Simulation summary

| formula | space group | system | measured | theory | remark | calculated minimum vertical band gap [eV] |
|---|---|---|---|---|---|---|
| 21R-SiC | R3m | sheared by +6.75% between the [11-20] and [1-100] axes | unstrained SiC (3C, F-43m): smallest direct gap 6.0 eV (298 K) | revPBE+D3(BJ) | - | 2.804 |
| TiGeO4 | Cmmm | external pressure of 5 GPa | - | GW (G0W0 from PBE) | - | 2.959 |
| Cd4Zn3SeTe6 | R3m | - | - | DFT-PBE | - | 0.443 |
| Al2AsSb | P-4m2 | uniaxially strained by -1% along [100] | - | GW (G0W0 from PBEsol) | - | 1.225 |
| cubic BiRb3 | Fm-3m | - | - | HSEsol | - | 0.604 |
| MgZnO2 | P3m1 | +1.6% biaxial strain in the (0001) plane | MgZnO2 (alloy, P63mc): band gap 4.5 eV (film) | RPBE | - | 1.898 |
| tetradymite-type Sb2SeTe2 | - | under biaxial strain of +1.6% in the (0001) plane | unstrained Sb2SeTe2 (R-3m): band gap 0.34 eV (296 K, optical transmission) | r²SCAN+D3(BJ) | doubtful: the gap is so narrow that the bands may be crossed or inverted | 0.064 |
| Pb2AsTaO6 | Amm2 | - | - | HSE06@PBE | - | 2.307 |
| La2O3 | Ia-3 | at the lattice parameters of Y2O3 | La2O3 (C-form, Ia-3): optical gap 5.6 eV (film, onset of strong absorption, UV absorption edge) | DFT-PBE | - | 3.637 |
| ScTaO4 | P-4m2 | - | - | DFT-HSE06 | - | 4.404 |
| Zn3MgSe4 | P3m1 | +4.5% biaxial (0001) strain at constant perpendicular cell length | - | DFT-HSE06 | - | 2.031 |
| InAgSTe | I212121 | uniaxially strained by -1.5% along [010] | - | DFT-PBEsol | doubtful: the gap is so narrow that the bands may be crossed or inverted | 0.141 |
| CsCdClI2 | Pmmm | +1% biaxial strain in the (010) plane, other dimensions held | - | DFT (LDA) | - | 1.589 |
| GeC | P63/mmc | - | - | HSE06@PBE | - | 1.080 |
| Ti2SrBaO6 | P4mm | uniaxially strained by +1.6% along [110] | Ti2SrBaO6 (alloy, Pm-3m): smallest direct gap 3.96 eV (film, optical transmittance) | revPBE | - | 2.124 |
| ZnHgS2 | P3m1 | - | - | r²SCAN+D3(BJ) | - | 0.803 |